According to DFT-r2SCAN, ordered Hf₀.₅Zr₁.₅MoGe₂ [Amm2] has a crystal density of 8.758 g cm⁻³, a mean nearest-neighbour distance of 2.617 angstrom, an a-axis lattice constant of 3.816 angstrom, a length of lattice vector b of 9.641 angstrom, a cell parameter along the c axis of 9.632 angstrom and a mean Hf–neighbor distance (6 nearest neighbors) of 2.776 angstrom. According to HLE16, substitutional Zn on the Al site (Zn_Al) (site 2 of 2) in potassium aluminum sulfide (KAlS₂) [C2] (1 in 8) has a theoretical largest E_g near the Fermi energy of 4.714 eV and a theoretical energy separation between the highest filled and lowest empty states of 0.094 eV. At the HSE03 level, SrNiSi2 [R3m] shows a theoretical bandgap energy of 0.0 eV. At the vdW-DF-C09 level, CuZn₃Ga intermetallic [Cmcm] shows a N(E) within ~0.2 eV of E_F of 0.205 states/eV per atom. At the MACE-MPA-0 (machine-learned potential) level, ordered PbS₀.₂₅Te₀.₁₂₅Se₀.₆₂₅ [I4/mmm] shows a formation energy from the elements of -0.5 eV per atom. According to DFT-r2SCAN, a neutral Ag vacancy (V_Ag) (site 2 of 2) in barium silver selenide (Ba₂Ag₂Se₃) [P-1] (28-atom cell) has an average outward relaxation of the first-neighbor shell around the defect of 0.023 angstrom and a maximum host-atom displacement of 0.142 angstrom. According to PET-OMAD-S (machine-learned potential), hexagonal RhB has a formation energy from the elements of -0.4 eV per atom. According to HSE06+D3, a sheet of Bi2Sb4STe8 [Cm] (2 layers) has an energy of cleavage of 0.2 J/m2. At the DFT-HSE06 level, ordered W₂SnTe₀.₅S₃.₅Se₂ [P1] (middle pair) (remark: doubtful: the cells may differ in a second way, such as a distortion that only some of them made, so their differences needn't come from the stated change) shows a theoretical largest E_g near the Fermi energy of 0.725 eV and a theoretical energy separation between the highest filled and lowest empty states of 0.725 eV. According to DFT-r2SCAN, substitutional Ga on the Al site (Ga_Al) (site 1 of 2) in YNi₂Al₃ intermetallic [P6/mmm] (1 in 18) has an energy of substitution of 0.1 eV. According to DFT-HSE06, Bi substituting for Se (site 3 of 4) in MgCd5Se4Te2 [P3m1] (1 in 12) has a theoretical energy separation between the highest filled and lowest empty states of 0.000 eV. At the HSE06+D3 level, a freestanding sheet of Bi2 Sb1 Sc1 Se6 [Cm] (2 layers) shows a theoretical direct band gap of 1.404 eV and a hole effective mass (harmonic mean over directions) of 0.751 m_0. According to DFT-r2SCAN, O15 Sb1 Sr5 Ta3 [P3m1] has a theoretical bandgap energy of 3.1 eV. Experiment gives UAs (Fm-3m) a volume of 23.96 Å³/atom (diffraction). At the DFT-PBEsol level, uranium arsenide (UAs) [Fm-3m] shows a mean atomic volume of 23 Å3/atom. At the r2SCAN+D3(BJ) level, the (110) surface of Zr2ZnIn [P4/mmm] (8.6 Å film) shows a theoretical bandgap energy of 0.0 eV. At the DFT-r2SCAN level, Pt3Cu4 [R3m] shows a formation energy from the elements of -0.1 eV per atom.